Within DFT-r2SCAN, Ga2AlB2N5 (R3m) is found to have a volume of 9.0 Å³/atom.

HfMoSn2S8 (C2/m) was studied in DFT-r2SCAN, where its volume equals 23.1 Å³/atom.

dihafnium nitride (R-3m) was studied in DFT-PBEsol, where its volume equals 15.2 Å³/atom.

Within DFT-r2SCAN, BeAg2TiS4 (I-42m) is found to have a volume of 20.2 Å³/atom.

Within DFT-HSE06, Zr2TaNbGe2 (Immm) is found to have a volume of 18.5 Å³/atom.

AuLiCuPSe4 (I-4) was studied in DFT-r2SCAN, where its volume equals 22.2 Å³/atom.

Within DFT (LDA), CSe2 (Cmce) (at 4.5 GPa) is found to have a volume of 19.6 Å³/atom.

In experiments on unstrained TiO2 (P42/mnm), the volume is 10.39 Å³/atom (diffraction). Within Buckingham (force field), titania-II (-1.5% biaxial strain in the (001) plane) is found to have a volume of 9.8 Å³/atom.

In the lab, KAlO2 (Pbca) shows a volume of 14.35 Å³/atom (diffraction). potassium aluminate (P-3m1) was studied in PBEsol+D3, where its volume equals 11.1 Å³/atom.

Within DFT-PBEsol, AlBN2 (R3m) (at 6 GPa) is found to have a volume of 8.0 Å³/atom.

PdGeTe (F-43m) was studied in DFT-PBEsol, where its volume equals 21.4 Å³/atom.

Within BEEF-vdW, YGeNO2 (Imma) is found to have a volume of 11.2 Å³/atom.

Experimentally, unstrained Ni2SiO4 (Fd-3m) has a volume of 9.30 Å³/atom (293 K, diffraction). nickel(II) orthosilicate (Fd-3m) (+0.8% biaxial strain in the (110) plane) was studied in SevenNet-0 (machine-learned potential), where its volume equals 9.7 Å³/atom.

Mg2CdZnO4 (Cm) was studied in DFT-HSE06, where its volume equals 12.9 Å³/atom.

KHf2N3 (P-3m1) was studied in mBEEF, where its volume equals 13.7 Å³/atom.

Experimentally, MgSiP2 (I-42d) has a volume of 20.65 Å³/atom (diffraction). Within r²SCAN+rVV10, magnesium silicon phosphide (Cm) is found to have a volume of 20.8 Å³/atom.

Au2InAlS2Se2 (P1) was studied in TM, where its volume equals 23.4 Å³/atom.

Experimentally, ScVO4 (I41/amd) has a volume of 11.72 Å³/atom (diffraction). ScVO4 (Cmcm) was studied in DFT-PBEsol, where its volume equals 13.0 Å³/atom.

Within r²SCAN+rVV10, Ti3Fe2Zn (P4/mmm) is found to have a volume of 13.4 Å³/atom.

Within SCAN+rVV10, barium cyanamide (R-3m) (+1% biaxial strain in the (0001) plane) is found to have a volume of 20.3 Å³/atom.

WSnS2Se2 (P-3m1) was studied in vdW-DF2, where its volume equals 24.7 Å³/atom.

Within DFT-PBEsol, lutetium niobate (I4_1/amd) (at 6 GPa) is found to have a volume of 13.4 Å³/atom.

Al2PSb (R3m) was studied in DFT-r2SCAN, where its volume equals 24.7 Å³/atom.

Within DFT-r2SCAN, GaAl2PAs2 (I-4m2) is found to have a volume of 22.0 Å³/atom.

tantalum diarsenide (P6_222) (at 10 GPa) was studied in DFT-r2SCAN, where its volume equals 15.8 Å³/atom.

InB3N4 (P-43m) was studied in GFN1-xTB (tight binding), where its volume equals 8.2 Å³/atom.

Mg3SnSe4 (Cmmm) was studied in PET-OMAD-S (machine-learned potential), where its volume equals 22.0 Å³/atom.

Within r²SCAN+D3(BJ), 1T-hafnium disulphide (P-3m1) (+1.5% uniaxial strain along [11-20]) is found to have a volume of 22.4 Å³/atom.

Within DFT-HSE06, SrCdS2O8 (P-3m1) is found to have a volume of 14.6 Å³/atom.

Within PET-MAD-S 1.6 (machine-learned potential), Si2CSn (Fmm2) (+1.2% biaxial strain in the (001) plane) is found to have a volume of 18.8 Å³/atom.

Within PET-OMat-S+D3(BJ) (machine-learned potential), Na2GeMoN4 (I-4) (+0.8% uniaxial strain along [001]) is found to have a volume of 14.1 Å³/atom.

Within DFT-HSE06, InGa3NAs3 (Pm) (+3% biaxial strain in the (010) plane) is found to have a volume of 21.6 Å³/atom.